Calculated properties

GdGa$_{2}$AlO$_{6}$ (space group Cm)
functional: SevenNet-l3i5 (machine-learned potential)
Hill-averaged shear modulus G$_{H}$: 51.67 GPa
Hill Young's modulus E$_{H}$: 136.3 GPa
Poisson's ratio (Hill): 0.319
polycrystalline longitudinal sound velocity: 5.860 km/s
polycrystalline transverse sound velocity: 3.022 km/s
elastic-constant Debye temperature T$_{D}$: 436.2 K

PbSi11 (space group P3m1)
functional: MACE-MPA-0 (machine-learned potential)
Hill-averaged shear modulus G$_{H}$: 36.36 GPa
Hill Young's modulus E$_{H}$: 94.38 GPa
elastic constant C$_{11}$: 132.3 GPa
elastic constant C$_{12}$: 49.01 GPa
elastic constant C$_{13}$: 47.85 GPa
elastic constant C$_{33}$: 146.5 GPa

Ba2CaMoO6 (space group I4/m)
functional: PET-OMAD-S (machine-learned potential)
Hill-averaged shear modulus G$_{H}$: 51.13 GPa
Hill Young's modulus E$_{H}$: 133.8 GPa
elastic constant C$_{11}$: 189.7 GPa
elastic constant C$_{12}$: 80.01 GPa
elastic constant C$_{13}$: 71.78 GPa
elastic constant C$_{33}$: 221.8 GPa

CuO (space group P6$_{3}$mc)
functional: SevenNet-l3i5 (machine-learned potential)
Hill-averaged shear modulus G$_{H}$: 4.01 GPa
Hill Young's modulus E$_{H}$: 11.90 GPa
elastic constant C$_{11}$: 139.0 GPa
elastic constant C$_{12}$: 137.6 GPa
elastic constant C$_{13}$: 112.2 GPa
elastic constant C$_{33}$: 134.5 GPa
observed: CuO (C2/c): shear modulus 47 GPa (polycrystal, measured elastic data extrapolated to full density), Young's modulus 125 GPa (polycrystal, measured elastic data extrapolated to full density)

ThRu$_{2}$Si$_{2}$ (space group I4/mmm)
functional: PET-OMat-S (machine-learned potential)
Hill-averaged shear modulus G$_{H}$: 87.10 GPa
Hill Young's modulus E$_{H}$: 221.5 GPa
elastic constant C$_{11}$: 278.4 GPa
elastic constant C$_{12}$: 146.6 GPa
elastic constant C$_{13}$: 95.56 GPa
elastic constant C$_{33}$: 238.7 GPa

CaSrSn2O6 (space group P4/mmm)
functional: SevenNet-0 (machine-learned potential)
Hill-averaged shear modulus G$_{H}$: 78.56 GPa
Hill Young's modulus E$_{H}$: 199.2 GPa
elastic constant C$_{11}$: 271.8 GPa
elastic constant C$_{12}$: 80.39 GPa
elastic constant C$_{13}$: 77.01 GPa
elastic constant C$_{33}$: 273.2 GPa

ordered In$_{0.2}$Ga$_{0.8}$Bi (space group R3m)
functional: PET-OMat-S (machine-learned potential)
Hill-averaged shear modulus G$_{H}$: 16.51 GPa
Hill Young's modulus E$_{H}$: 42.76 GPa
elastic constant C$_{11}$: 59.66 GPa
elastic constant C$_{12}$: 24.34 GPa
elastic constant C$_{13}$: 19.86 GPa
elastic constant C$_{33}$: 65.45 GPa

HfZrNbN$_{3}$ (space group Imm2)
functional: PET-OMat-S (machine-learned potential)
Hill-averaged shear modulus G$_{H}$: 120.3 GPa
Hill Young's modulus E$_{H}$: 312.4 GPa
Poisson's ratio (Hill): 0.298
polycrystalline longitudinal sound velocity: 6.588 km/s
polycrystalline transverse sound velocity: 3.533 km/s
elastic-constant Debye temperature T$_{D}$: 518.6 K

ordered Sn$_{0.5}$Ge$_{0.5}$Se (space group P4/mmm)
functional: GGA-PBE
remark: doubtful
Hill-averaged shear modulus G$_{H}$: 34.92 GPa
Hill Young's modulus E$_{H}$: 85.88 GPa
elastic constant C$_{11}$: 98.32 GPa
elastic constant C$_{12}$: 50.16 GPa
elastic constant C$_{13}$: 10.15 GPa
elastic constant C$_{33}$: 138.8 GPa

Cu$_{5}$Al$_{3}$ (space group P-6m2)
functional: SevenNet-l3i5 (machine-learned potential)
Hill-averaged shear modulus G$_{H}$: 25.12 GPa
Hill Young's modulus E$_{H}$: 70.43 GPa
elastic constant C$_{11}$: 176.5 GPa
elastic constant C$_{12}$: 120.5 GPa
elastic constant C$_{13}$: 67.41 GPa
elastic constant C$_{33}$: 214.4 GPa

BaSi$_{2}$O$_{5}$ (space group C2/m)
functional: SevenNet-0+D3(BJ) (machine-learned potential)
Hill-averaged shear modulus G$_{H}$: 73.08 GPa
Hill Young's modulus E$_{H}$: 186.0 GPa
Poisson's ratio (Hill): 0.273
polycrystalline longitudinal sound velocity: 6.822 km/s
polycrystalline transverse sound velocity: 3.814 km/s
elastic-constant Debye temperature T$_{D}$: 563.3 K

B3 BeSe
functional: GGA-PBEsol
Hill-averaged shear modulus G$_{H}$: 53.62 GPa
Hill Young's modulus E$_{H}$: 131.3 GPa
elastic constant C$_{11}$: 130.7 GPa
elastic constant C$_{12}$: 53.69 GPa
elastic constant C$_{44}$: 66.92 GPa